Compound	Symmetry	System	Method	Remark	Result	observed
orthorhombic ZrSnO4	Cmmm	-	DD-RSH-CAM with spin-orbit coupling	-	calculated VBM–CBM gap 5.16 eV	-
rhombohedral Pt2Se3	R-3m	-	r2SCAN+rVV10	-	density ρ 10.29 g cm⁻³; energy relative to the most stable decomposition products 16 meV per atom; cohesive energy 4.47 eV/atom; density of states at the Fermi level 0.24 per eV per atom	-
PtTe7Se32	P1	(1-10) surface	r2SCAN+rVV10	-	specific surface energy 0.19 J/m²	-
La3YO	Pm-3m	(211) surface	r2SCAN+rVV10	-	specific surface energy 1.13 J/m²	-
orthorhombic TiWP2	Imm2	-	DFT-r2SCAN	-	atomic volume 14.7 Å^3/atom	-
rhombohedral AuScO2	R-3m	-	DFT-r2SCAN	-	net magnetization 0.00 Bohr magnetons per atom	-
monoclinic tin niobate	C2/c	-	r2SCAN+rVV10	-	calculated VBM–CBM gap 1.91 eV	optical gap = 2.33 eV (roughly, with about 2.45 eV in most powders from a flux, at an unstated temperature, by diffuse reflectance)
tetragonal Ir4BeAl3	P4/mmm	-	DFT-r2SCAN	-	elastic shear modulus 142 GPa; Young's modulus E 360 GPa	-
monoclinic scandium dioxide	C2/m	-	DFT-r2SCAN	-	enthalpy of formation -3.14 eV/atom	-
trigonal CrTeCl	P3m1	-	r2SCAN+rVV10	the magnetic order is undecided	highest magnetic moment on any atom 3.09 μB; magnetic polarization J 0.47 T; E(lowest non-FM order) − E(FM) 1 meV per magnetic atom	-
Ba2YTaO6	I4/m	neutral O vacancy, O-rich	DFT-r2SCAN	-	E_f 6.92 eV	-
rhombohedral Sb3AsS6	R3m	-	r2SCAN+rVV10	-	atomic volume 23.3 Å^3/atom	-
orthorhombic ZrTiN (010) surface	Pmmn	-	DFT-r2SCAN	-	vacuum work function 3.15 eV	-
monoclinic Cu2HgSnTe2Se2	C2	-	r2SCAN+rVV10	-	density ρ 6.62 g cm⁻³; energy relative to the most stable decomposition products 22 meV per atom; cohesive energy 3.07 eV/atom	-
monoclinic AgZnInSe3	Cm	-	DFT-HSE06	-	calculated smallest direct band-gap energy Eg,dir 0.92 eV; calculated Eg (with SOC) 0.90 eV; density ρ 5.49 g cm⁻³; energy relative to the most stable decomposition products 19 meV per atom	-
Sr9Sn3O2	P-3m1	interstitial F	the study of a defect (r2SCAN, against HSE06's band edges)	-	formation energy of the defect with the Fermi level at mid-gap, under growth conditions that favour it -0.32 eV; formation energy of the interstitial with the Fermi level at midgap, referenced to the pure element -6.68 eV	-
monoclinic Zr2Ta3Si4 (100) surface	P21/c	-	DFT-r2SCAN	-	Ead of H using r²SCAN -0.72 eV	-
monoclinic copper diphosphide	P21/c	-	DFT-HSE06	-	calculated smallest direct band-gap energy Eg,dir 1.55 eV	-
monoclinic SrZrGeO5	C2/c	-	derived from HSE06, and from the study of self-trapping (r2SCAN, with the carrier's self-interaction removed), with any spin-orbit correction	-	calculated electron polaron level relative to the valence band maximum, with any spin-orbit correction to Eg 3.50 eV	-
orthorhombic SrGd2O4	Pnma	-	DFT-HSE06	-	calculated smallest direct band-gap energy Eg,dir 5.10 eV; calculated Eg (with SOC) 5.07 eV; density ρ 7.28 g cm⁻³; energy relative to the most stable decomposition products 15 meV per atom	-
orthorhombic PrMoN2	Pnma	-	DFT-r2SCAN	-	elastic shear modulus 102 GPa; Young's modulus E 248 GPa	-
BeAl2SiN4	I-42m	(102) surface	r2SCAN+rVV10	-	specific surface energy 2.80 J/m²	-
CuAlO(AsO4)	P21/c	(100) surface	DFT-r2SCAN	-	adsorption energy of the undissociated H2 molecule with the r²SCAN meta-GGA -0.08 eV	-
orthorhombic PbHfS3	Pnma	-	HSE06+D3	-	calculated VBM–CBM gap 1.80 eV	-
orthorhombic ErNiSi3	Cmmm	-	DFT-r2SCAN	-	density ρ 6.47 g cm⁻³; energy relative to the most stable decomposition products -16 meV per atom; density of states at the Fermi level 0.24 per eV per atom	-
orthorhombic germanium(II) telluride (010) surface	Cmcm	-	r2SCAN+D4	-	specific surface energy 0.14 J/m²	-
monoclinic Ba2SrWO6	C2/m	-	DFT-r2SCAN	-	density ρ 6.73 g cm⁻³; energy relative to the most stable decomposition products -37 meV per atom; cohesive energy 6.07 eV/atom	-
tetragonal Zr2Co2Zn	P4/mbm	-	DFT-r2SCAN	-	enthalpy of formation -0.23 eV/atom	-
orthorhombic ErWB4	Pbam	-	DFT-HSE06	4f levels left out	calculated smallest direct band-gap energy Eg,dir 0.56 eV; calculated Eg (with SOC) 0.44 eV	-
orthorhombic UWC2 (012) surface	Pnma	-	DFT-r2SCAN	-	specific surface energy 2.54 J/m²	-
Pt5Si2	C2/c	(11-1) surface	DFT-r2SCAN	-	specific surface energy 1.49 J/m²	-
tetragonal Y3AsTe2	I4/mmm	-	r2SCAN+rVV10	-	atomic volume 27.5 Å^3/atom	-